First-principles data

Calculations on the (110) surface plane of PdScMg2 (F-43m, cubic) (4.7 Å film) with PBEsol yield a calculated band-gap energy of 0.0 eV. Calculations on LiFe2P2 (Fmmm) with HSE06 yield a calculated band-gap energy of 0.0 eV. Calculations on Al incorporated on the Zn sublattice (Al_Zn) (site 5 of 6) in Zn6Cd2S5Te3 (P3m1, trigonal) (1 in 18) with LDA (remark: doubtful: it includes the strain energy of another functional's geometry) yield a substitutional energy of 0.7 eV. With SOGGA, we obtain for Gd substituting for Ag in Ag (Fm-3m) (1 in 27) a net spin magnetization integrated over the cell of 6.993 μ_B and a maximum local spin moment of 6.811 μ_B. With PET-OMat-S (machine-learned potential), we obtain for Ag incorporated on the Fe sublattice (Ag_Fe) (13-fold site) in epsilon-Al8Fe5 (1 in 10) a substitutional energy of 0.7 eV. With r²SCAN, we obtain for Gd2S3-type scandium oxide an atomic volume of 10 Å^3/atom. In the lab, Sc2O3 (Ia-3) shows a volume of 11.96 Å³/atom (diffraction). Calculations on Sn3Zr5 (P6_3/mcm, hexagonal) with HISS yield a density of states within about 0.4 eV of the Fermi energy of 0.425 states/eV per atom. Calculations on a neutral vacancy on the O sublattice (V_O) (site 5 of 5) in H4MnPO5F (P-1, triclinic) (24-atom cell, from the pure elements) with HSE06 (remark: doubtful: it includes the strain energy of another functional's geometry) yield a defect formation enthalpy ΔH_f of 4.5 eV. Calculations on FrGaSSe (P-1) with HSE06 yield a calculated min. direct gap of 3.578 eV. With HSE06, we obtain for Ta incorporated on the Zr sublattice (Ta_Zr) (next to 6 P) in Zr4P3S (R-3m, rhombohedral) (1 in 16) (remark: doubtful: the cells may differ in a second way, such as a distortion that only some of them made, so their differences needn't come from the stated change) a density of states within about 0.4 eV of the Fermi energy of 0.315 states/eV per atom. With BLYP, we obtain for Zr incorporated on the Hf sublattice (Zr_Hf) (14-fold site) in Ti2Ni-type PtHf2 (1 in 16) (remark: doubtful: it includes the strain energy of another functional's geometry) a substitutional energy of 0.0 eV. With PBEsol, we obtain for neutral antisite Mg on the Sr sublattice (Mg_Sr) (14-fold site) in Au4Mg4Sr3 (Immm, orthorhombic) (33-atom cell) a density of states within about 0.4 eV of the Fermi energy of 0.471 states/eV per atom. With PBEsol, we obtain for Sc4AsTe4 (C2/m, monoclinic) a ΔE_f of -1.3 eV/atom. With TM, we obtain for the (010) surface of Al5P4As (Cm) (3.9 Å film) a valence band maximum below the vacuum level of 6.0 eV. Calculations on Co3Si (Pm-3m, cubic) with TM yield a density of states within about 0.4 eV of the Fermi energy of 1.325 states/eV per atom, a spin polarization near the Fermi level of -64.33 % and a maximum local spin moment of 1.104 μ_B. Calculations on C substituting for Si (site 1 of 7) in Sn4Ge5Si7 (Cm) (1 in 14) with r²SCAN yield an a of 27.47 Å, a cell length b of 4.040 Å, a lattice parameter c of 7.016 Å, an average bond length at the dopant site (4 nearest neighbors) of 2.192 Å and a volume change per atom of -3.192 %. Calculations on GaRhSr (P4/nmm, tetragonal) with r²SCAN yield an atomic volume of 24 Å^3/atom. Calculations on SiSTe (P2_1/c, monoclinic) with vdW-DF-cx yield a hole conductivity effective mass (directional harmonic mean) of 1.634 m0. With r2SCAN+SOC, we obtain for a neutral vacancy on the Ir sublattice (V_Ir) (site 3 of 3) in InIr4Sr2Sb3 (P-4m2, tetragonal) (40-atom cell, from the pure elements) (remark: doubtful: it includes the strain energy of another functional's geometry) a defect formation enthalpy ΔH_f of 0.4 eV. Calculations on neutral antisite Sr on the Cs sublattice (Sr_Cs) in Bi2MgSrCs2 (P-4m2, tetragonal) (24-atom cell) with PBEsol yield a calculated highest occupied to lowest unoccupied eigenvalue gap of 0.000 eV. With vdW-DF-cx, we obtain for 2H-niobium disulfide a density of states within about 0.4 eV of the Fermi energy of 0.710 states/eV per atom. Calculations on a neutral Se vacancy (site 1 of 2) in TiSn3S6Se2 (P3m1) (36-atom cell) with HSE06+D3(BJ) (remark: doubtful: the cells may differ in a second way, such as a distortion that only some of them made, so their differences needn't come from the stated change) yield a calculated largest eigenvalue gap in the neighborhood of the Fermi level of 0.844 eV and a calculated highest occupied to lowest unoccupied eigenvalue gap of 0.844 eV. With r²SCAN, we obtain for neutral interstitial He (He_i) in PbCoRuO6 (P312, trigonal) (27-atom cell) a greatest distance moved by any host atom of 0.089 Å. With PBEsol, we obtain for Pt5Rh (P4/mmm, tetragonal) a calculated band-gap energy of 0.0 eV.